At the BLYP level, an I-on-Te substitution (site 2 of 3) in monoclinic Cd2Te3Zn (Cc) (substituted fraction x = 1/18) (remark: doubtful: it includes the strain energy of another functional's geometry) shows a substitution energy of 0.6 eV. According to DFT (r2SCAN), a neutral Pd-on-Zr antisite in Hf3Zr3PdSb2 (P31m) (27-atom cell) has a mean outward shift of the defect site's first shell of neighbours of -0.015 Å and a largest shift of a host atom of 0.101 Å. At the DFT (LDA) level, tetragonal HfMgPt2Sb2 (I-42d) (remark: doubtful: it includes the strain energy of another functional's geometry) shows a formation energy of -0.9 eV/atom. According to DFT (PBEsol), a N-on-O substitution in trigonal disodium sulfite (P-3) (substituted fraction x = 1/18) has a net spin moment of the cell of 1 μB and a largest spin moment on one atom of 0.222 μB. According to RPA@PBEsol, cubic Hf3N4V (Pm-3m) (remark: not the ground state; doubtful: it includes the strain energy of another functional's geometry) has a formation energy of -1.5 eV/atom. According to PET-OMat-S (machine-learned potential), a neutral Ga vacancy defect in orthorhombic Ga2Se2SrTe2 (Cccm) (28-atom supercell, elemental reference states) has a formation energy of 2.6 eV. At the r²SCAN+D3(BJ) level, a Sn-on-Bi substitution (8-fold site) in orthorhombic Ba2Bi2Zn (Cmc21) (substituted fraction x = 1/12) shows a substitution energy of 1.1 eV. According to DFT (r2SCAN), the (0 0 1) surface of orthorhombic AuLa (Pnma) (film thickness 5.9 Å) has a density of states within about 0.2 eV of the Fermi level of 1.359 states/eV per atom. According to DFT (PBEsol), a Sn-on-Zn substitution (next to 4 Mg and 8 Pt) in tetragonal MgPt4Zn3 (I4/mmm) (substituted fraction x = 1/15) has a substitution energy of 0.2 eV. At the MACE-MPA-0 (machine-learned potential) level, a Sb-on-Hg substitution in tetragonal CdHgTe4Zn2 (P-4m2) (substituted fraction x = 1/4) shows a substitution energy of 1.4 eV. According to hybrid DFT (HSE06), NbW6Mo5 (Immm) has a computed band gap of 0.0 eV. According to hybrid DFT (HSE06), the (0 1 0) surface of monoclinic Au2NiPdSn6 (P21/c) (film thickness 12.8 Å) has a density of states within about 0.2 eV of the Fermi level of 0.317 states/eV per atom. At the hybrid DFT (HSE06) level, the (100) surface of BaNbRhAs2 (I-4m2) (10.2 Å film) shows a density of states within about 0.2 eV of the Fermi level of 0.384 states/eV per atom. According to HSEsol, trigonal N3ScY2 (P-3m1) has a computed band gap of 0.9 eV. At the MS-PBEl level, an In-on-Ga substitution (site 1 of 3) in orthorhombic Au3Ga4SbSr2 (C222) (substituted fraction x = 1/12) (remark: doubtful: it includes the strain energy of another functional's geometry) shows a substitution energy of 0.2 eV. According to vdW-DF2, a neutral Ir-on-Cu antisite (next to 11 Cu and 1 Ir) in IrCu8 (I4/mmm) (27-atom cell) has a density of states within about 0.4 eV of the Fermi level of 0.542 states/eV per atom. According to DFT (PBEsol), a (111)-oriented film of MoW (≈7 Å thick, W → Nb substitution at the outermost W sites) has a mean distance to the nearest neighbour of 2.620 Å, a height between the outermost atoms of 6.121 Å and a distance from a replaced site to the nearest atom of the rest of the film of 2.634 Å. At the PBEsol+D3(BJ) level, the (1 0 0) surface of orthorhombic Al2InP2Sb (Imm2) (film thickness 12.3 Å) (remark: doubtful: it includes the strain energy of another functional's geometry) shows a surface energy of 0.9 J/m2. At the PET-MAD-S 1.6+D3(BJ) (machine-learned potential) level, orthorhombic IrPTe (Pbca) shows a formation energy of -0.6 eV/atom. According to hybrid DFT (HSE06), S substituting for Sb in SrMn2Sb2 (P-3m1) (1 in 12) (remark: doubtful: it includes the strain energy of another functional's geometry) has a substitution energy of -0.3 eV. According to DFT (PBEsol), trigonal AgInNi2 (P-3m1) has an elastic constant C33 of 207.2 GPa, an elastic constant C44 of 36.85 GPa, a Poisson's ratio (Hill average) of 0.334, a longitudinal speed of sound in a polycrystal of 4.596 km/s, a transverse speed of sound in a polycrystal of 2.293 km/s and an elastic Debye temperature of 303.5 K. At the PET-MAD-S 1.6 (machine-learned potential) level, a neutral Al vacancy defect (site 3 of 3) in tetragonal Al4La2MgZn3 (P-4m2) (30-atom supercell, elemental reference states) shows a formation energy of 0.7 eV. At the SCAN+rVV10 level, the (001) surface of Ni3Al (Pmmn) (8.6 Å film) shows a work function of 5.0 eV. When Cu2GeS2Se2Zn (alloy, I-4) is measured, the band gap is 1.69 eV (film, external quantum efficiency edge). At the HSE12s level, the (0 1 0) surface of orthorhombic Cu2GeS2Se2Zn (Pmn21) (film thickness 13.2 Å) shows a computed smallest direct gap of 1.980 eV. According to DFT (PBEsol), tetragonal CoNi6Ti (P4/mmm) has a density of states within about 0.4 eV of the Fermi level of 1.122 states/eV per atom, a spin polarisation near the Fermi level of -55.98 % and a largest spin moment on one atom of 1.881 μB. According to optB86b-vdW, the (10-10) surface of hexagonal InLaPdPt (P63mc) (film thickness 12.0 Å) (remark: doubtful: it includes the strain energy of another functional's geometry) has a surface energy of 1.5 J/m2. At the DFT (r2SCAN) level, a Pd-on-Sn substitution in kesterite-type copper zinc tin selenide (substituted fraction x = 1/4) shows a substitution energy of 1.3 eV. At the HSE12s level, a neutral Pt vacancy defect in monoclinic PtSc2Sn (P21/m) (32 atoms per supercell) shows a density of states within about 0.4 eV of the Fermi level of 0.339 states/eV per atom. According to hybrid DFT (HSE06), monoclinic Sb5Sc6Se (C2/m) has a density of states within about 0.4 eV of the Fermi level of 0.214 states/eV per atom. According to hybrid DFT (HSE06), a C-on-B substitution in tetragonal B2Cr2Ni (P4/mbm) (substituted fraction x = 1/16) (remark: doubtful: it includes the strain energy of another functional's geometry) has a substitution energy of 1.6 eV. At the PET-OMat-S (machine-learned potential) level, tetragonal AgSe2Y (P-421m) shows a shear modulus (Hill average) of 25.29 GPa, a Young's modulus (Hill average) of 65.08 GPa, an elastic constant C11 of 81.81 GPa, an elastic constant C12 of 38.85 GPa, an elastic constant C13 of 37.51 GPa and an elastic constant C33 of 68.05 GPa. According to optB88-vdW, a K-on-Rb substitution in tetragonal C2CuRb (P42/mmc) (substituted fraction x = 1/8) (remark: doubtful: it includes the strain energy of another functional's geometry) has a substitution energy of 0.0 eV.